compound	space group	system	functional	remark	mean atomic volume [Å³/atom]	lab value
trigonal lithium silver lutetium telluride (Li<sub>3</sub>AgLu<sub>4</sub>Te<sub>8</sub>)	P-3m1	-	optPBE-vdW	-	28	-
Cd2Zn3Se5	I-4m2	+2.4% biaxial strain in the (001) plane	SevenNet-0 (machine-learned potential)	-	26	-
monoclinic TaPCl	Cm	-2% isotropic strain within the (001) plane	vdW-DF-C09	-	18	-
tetragonal cesium magnesium tin selenide (Cs<sub>2</sub>MgSnSe<sub>4</sub>)	I-42m	-	B1WC	-	32	-
CuMoO<sub>4</sub>-III	P-1	-2% isotropic strain within the (001) plane	DFT-PBEsol	doubtful	11	unstrained CuMoO4 (P-1): volume 11.13 Å³/atom (diffraction)
La2NiCu	Fm-3m	-	DFT-PBEsol	-	22	-
orthorhombic Pb<sub>6</sub>S<sub>2</sub>SeTe<sub>3</sub>	Pmmm	+0.75% isotropic strain within the (001) plane	PET-OMat-S (machine-learned potential)	-	32	-
MoCo3Si4	R3	+3% biaxial strain in the (10-10) plane	DFT-r2SCAN	-	12	-